* HfTiS₃Se (space group Cm): DFT-LDA calculated gap between filled and empty levels 0.000 eV
* NbMoS3Se, Br substituting for Se in a sheet, 1 in 6: HSE06 hybrid DFT (remark: doubtful) work function 5.9 eV
* Ga2Al3AsSb4 (space group Cm), (010) surface, 8.6 Å film: DFT (PBEsol) calculated smallest direct gap 0.715 eV
* SnPtSSe3 (space group Cm), sheet, 1 layer: TASK (remark: doubtful) ionization energy 6.0 eV
* PdAu4Ag4 (space group I4/mmm), (001) surface, 6.0 Å film: r2SCAN meta-GGA surface energy 1.2 J/m2
* Sc5TiAs6 (space group C2/m), (010) surface, 11.4 Å film: HSE06 hybrid DFT (remark: doubtful: it includes the strain energy of another functional's geometry) surface energy 1.4 J/m2
* (112̄0)-oriented NbTi₂SiC₄ surface (space group P3m1), 8.1 Å film: r2SCAN meta-GGA surface energy 2.0 J/m2
* (0001)-oriented tellurium surface (space group P3₁21), 6.0 Å film: PBEsol+D3(BJ) calculated smallest direct gap 0.885 eV; vs observed: bulk Te (P3221): band gap 0.33 eV (single crystal, 10 K, absorption edge fitted with exciton theory)
* KLaSSe (space group R3m): DFT (PBEsol) calculated smallest direct gap 2.585 eV
* (001)-oriented Ta₄Nb surface (space group I4/m), 11.5 Å film: rMS-RPBEl (remark: doubtful: it includes the strain energy of another functional's geometry) surface energy 2.6 J/m2
* Hf2Se3Te (space group C2/m), neutral Se vacancy (site 2 of 3), 24-atom cell: OFR2 density of states within about 0.4 eV of the Fermi level 0.332 states/eV per atom
* (010)-oriented Ca₂CdSb₂ surface (space group Pnma), 9.2 Å film: HSE03 calculated smallest direct gap 0.992 eV